monoclinic Mo2WTaS8 (space group Cm, No. 8), -3.6% biaxial strain in the (100) plane; LDA; DOS within ~0.4 eV of EF 0.306 states/eV per atom
orthorhombic CClN (space group Imm2, No. 44); HSE03; CBM effective mass 1.06 m_0
tetragonal Al2PdFe (space group P4/mmm, No. 123), on the lattice of FeNiAl2; HSE12s; calculated bandgap 0.0 eV
Sc2NbSb (space group P4/mmm); GGA-PBEsol; heat of formation -0.4 eV/atom
tetragonal Zn2K3F7 (space group I4/mmm, No. 139); r²SCAN; calculated bandgap 4.9 eV
cubic HfTlAg3S4 (space group P-43m, No. 215); HSE06; bulk modulus K 33 GPa
monoclinic TiHf3Sr4O11 (space group Pm, No. 6); MACE-MPA-0 (machine-learned potential); volume per atom 14 Å³ per atom
monoclinic Ti2TaS2Se4 (space group Cm, No. 8), -0.5% biaxial strain in the (001) plane; BEEF-vdW; calculated bandgap 0.0 eV
rhombohedral Al4NiRh2 (space group R-3m, No. 166); GGA-PBEsol; heat of formation -0.8 eV/atom
monoclinic Au2Pd6Cr (space group C2/m, No. 12); r²SCAN; volume per atom 15 Å³ per atom
orthorhombic Sc4P3S (space group Cmmm, No. 65), +1.6% biaxial strain in the (100) plane; GGA-PBEsol; volume per atom 18 Å³ per atom
hexagonal Ni15Pt (space group P-6m2, No. 187); LDA; DOS within ~0.4 eV of EF 1.794 states/eV per atom; degree of spin polarisation around EF -54.37 %; largest atomic spin magnetic moment 0.606 μ_B
orthorhombic Y4BSeS2 (space group Cmmm, No. 65); N12; DOS within ~0.4 eV of EF 0.301 states/eV per atom
HfTiV2Se2Te6 (space group P1), on the lattice of HfTiZr2Se2Te6; rVV10; DOS within ~0.4 eV of EF 0.669 states/eV per atom; degree of spin polarisation around EF 54.68 %; largest atomic spin magnetic moment 1.564 μ_B
rhombohedral AuFe (space group R-3m, No. 166); GAM; DOS within ~0.2 eV of EF 0.899 states/eV per atom; degree of spin polarisation around EF -68.48 %; largest atomic spin magnetic moment 3.114 μ_B; relative energy E_rel (reference: P4/mmm structure) 43.82 meV per atom [lab value: AuFe (P4/mmm): ordered moment = 2.5 μB (film, for Fe)]
monoclinic ZnSr2O2Cl2 (space group C2/m, No. 12); r²SCAN; heat of formation -2.6 eV/atom